Simulation summary

## Ca2GaGeN [P21/m]
DFT-r2SCAN results
average volume per atom: 20.2 Å3/atom

## Bi2Ru2O7 [Fd-3m]
DFT-PBEsol results
average volume per atom: 12.2 Å3/atom

## BaK2SnTe4 [I-42m]
DFT-HSE06 results
average volume per atom: 38.4 Å3/atom

## Rb2HfS4 [Pbca]
r2SCAN+rVV10 results
average volume per atom: 27.3 Å3/atom

## NbTa [Pm-3m]
DFT-r2SCAN results
average volume per atom: 18.0 Å3/atom

## Bi4Ti5 [I4/m]
DFT-r2SCAN results
average volume per atom: 24.0 Å3/atom

## GaPtSc [Pnma]
r2SCAN+rVV10 results
average volume per atom: 17.1 Å3/atom

## Be4KP3 [P4/mmm]
DFT-HSE06 results
average volume per atom: 15.7 Å3/atom

## Ba2HfS4 [I4/mmm]
r2SCAN+rVV10 results
average volume per atom: 27.2 Å3/atom

## Hg4Se3S [P-43m]
r2SCANh results
average volume per atom: 28.4 Å3/atom

## Sc2ZrO5 [Cmcm]
DFT-r2SCAN results
average volume per atom: 13.5 Å3/atom

## Ir2La8Ru3 [C2/m]
DFT-r2SCAN results
average volume per atom: 30.1 Å3/atom

## AgTa3O8 [Ibam]
DFT-r2SCAN results
average volume per atom: 11.1 Å3/atom

## Th2Tl3 [P4/m]
DFT-r2SCAN results
average volume per atom: 29.0 Å3/atom

## O4Pb3 [Pbam]
DFT-HSE06 results
average volume per atom: 17.5 Å3/atom
experiment: O4Pb3 (P42/mbc): volume = 18.20 Å³/atom (293 K, diffraction)

## HgCr2O4 [Fd-3m]
r2SCAN+U results
average volume per atom: 11.8 Å3/atom
experiment: volume = 11.53 Å³/atom (293 K, diffraction)